Computed values

Ca2YBiO6 (space group R3) was studied in HSE06 hybrid DFT, where its calculated minimum vertical gap between the valence and conduction bands equals 3.97 eV.
Within r2SCAN meta-GGA, BaCaZn₂Ge₂ (space group P3̄m1, trigonal) (no spin) is found to have a rigidity modulus of 38.7 GPa and a modulus of elasticity in tension of 92.4 GPa.
Sr₂RhNbO₆ (space group R3̄, rhombohedral) was studied in r2SCAN meta-GGA, where its formation enthalpy equals -2.68 eV per atom.
Within r²SCAN+U, PbTi₂O₆ (space group C2/m, monoclinic) is found to have a density of 6.09 g/cm^3 and an energy above the lowest-energy combination of other phases of 19 meV per atom.
Zn2TeSe (space group P-4m2) was studied in r2SCAN meta-GGA, where its V/N equals 25.6 Å3/atom.
Within r2SCAN meta-GGA, Ir₂InB₂ (space group Cmmm, orthorhombic) is found to have a net magnetic moment μ of 0.00 μB per atom.
Y₃N₂ (space group R3̄m, rhombohedral) was studied in r2SCAN meta-GGA, where its formation enthalpy equals -1.54 eV per atom.
Within r2SCAN meta-GGA, BaAl₂Ge₂ (space group P3̄m1, trigonal) is found to have a V/N of 24.8 Å3/atom. Measurements on BaAl2Ge2 (I4/mmm) find a volume of 23.56 Å³/atom (diffraction).
The (210) facet of Sr₂NiNbO₆ (space group Fm3̄m, cubic) was studied in r2SCAN meta-GGA, where its surface energy σ equals 1.33 J m⁻².
Within PBEsol+DMFT at 600 K, clinopyroxene CaMnGe₂O₆ is found to have a smaller of the magnetic-ion shares of the valence and conduction band edge states in DMFT, taken as 0 when no gap exists or a wide band sets it of 0.00 % and an average long-lived magnetic moment of the Mn atoms from DMFT of 4.84 μB.
alpha-GaO(OH) (space group Pnma, orthorhombic) was studied in r2SCAN meta-GGA, where its rigidity modulus equals 83 GPa and its modulus of elasticity in tension equals 207 GPa.
ZrSi₂O₆ (space group C2/c, monoclinic) was studied in r2SCAN meta-GGA, where its B0 equals 100 GPa.
AgRhS₂ (space group R3m, rhombohedral) was studied in HSE06 hybrid DFT, where its calculated bandgap equals 1.60 eV.
Within r²SCAN+rVV10, the (001) facet of Sr₂Ca₂P₂O (space group I4/mmm, tetragonal) is found to have an ionization potential (IP) of 2.95 eV.
Ca₂Pb₂CuFeO₆ (space group Pnc2, orthorhombic) was studied in r²SCAN+U, where its max. atomic moment equals 3.86 μB, its volume magnetization μ0M equals 0.00 T and its energetic preference for ferromagnetism over the lowest-lying alternative ordering equals -218 meV per magnetic atom.
Within diffusion Monte Carlo on cohesion (with LDA's fixed nodes), BaSeF (space group Cmce, orthorhombic) is found to have a diffusion Monte Carlo cohesive energy of 4.68 eV per atom.